Calculated properties

tetragonal KScNb2O6 [I-42m]; vdW-DF-C09; volume: 12 Å3/atom
C10H10Cl4N2Pt [C2/m], at 6 GPa; HSE06+D3(BJ); volume: 10 Å3/atom; vs observed: C10H10Cl4N2Pt (C2/m) at ambient pressure: volume 11.74 Å³/atom (173 K, diffraction)
monoclinic AuAg [P21/m]; SCAN+rVV10; volume: 17 Å3/atom
monoclinic CuAgSbO3 [Pc], at 5 GPa; PBEsol; volume: 12 Å3/atom
rhombohedral Hg4SnS5 [R-3m]; PBEsol; volume: 21 Å3/atom
trigonal CaAt2 (calcium astatide) [P-3m1], +2% biaxial strain in the (0001) plane; r²SCAN+D3(BJ); volume: 45 Å3/atom
orthorhombic RbHg2ScTe4 [I222]; PBEsol; volume: 37 Å3/atom
DyHO2 [P21/m]; r2SCAN; volume: 11 Å3/atom